GFN1-xTB (tight binding) run on In2GaAlN4 [Pm], (010) plane strained biaxially by +3% finished: mean atomic volume = 15 Å³/atom
PBE run on Ca2TaSnO6 [P4/mmm], at 2.5 GPa finished: mean atomic volume = 13 Å³/atom
PBE run on Ba2RuNbO6 [Fm-3m] finished: mean atomic volume = 14 Å³/atom
PET-MAD-S 1.6 (machine-learned potential) run on Zr3TiN2 [Pm], (010) plane strained biaxially by -2.4% finished: mean atomic volume = 15 Å³/atom
PBE run on ScAlO3 perovskite [Pnma], +1.2% biaxial strain in the (001) plane finished: mean atomic volume = 10 Å³/atom; vs measured: unstrained ScAlO3 (Pnma): volume 9.30 Å³/atom (283 K, diffraction)
PET-MAD-S 1.6 (machine-learned potential) run on Hf3Ta2NbC6 [C2/m], (001) plane strained biaxially by -2% finished: mean atomic volume = 11 Å³/atom
PET-OMat-S (machine-learned potential) run on Ta2Mo3Co3 [Amm2] finished: mean atomic volume = 15 Å³/atom
PBEsol run on hexagonal GaP finished: mean atomic volume = 20 Å³/atom; vs measured: GaP (F-43m): volume 20.24 Å³/atom (diffraction)
PET-OMat-S (machine-learned potential) run on Ge5SiN8 [Pm] finished: mean atomic volume = 12 Å³/atom
LDA run on WAs2O7 [P21/c], (010) plane strained biaxially by +0.8% finished: mean atomic volume = 14 Å³/atom
PBE run on Sr2SnTiO6 [P4/mmm], initialized in the P4/mmm phase finished: mean atomic volume = 13 Å³/atom
PBE run on B2 RuAl [Pm-3m] finished: mean atomic volume = 14 Å³/atom; vs measured: volume 13.39 Å³/atom (diffraction)
PBE run on Cd2SSe [P-4m2], -3.6% biaxial strain in the (001) plane finished: mean atomic volume = 27 Å³/atom
PBE run on LaCu2Sn2 [P4/nmm], +4.5% uniaxial deformation along [001] finished: mean atomic volume = 22 Å³/atom; vs measured: unstrained LaCu2Sn2 (P4/nmm): volume 20.94 Å³/atom (diffraction)
LAK run on Ag5NiSn2 [Pmm2] finished: mean atomic volume = 20 Å³/atom
PET-OMAD-S (machine-learned potential) run on Cs4GaNbBr12 [R-3m], +0.5% uniaxial strain along [1-100] finished: mean atomic volume = 34 Å³/atom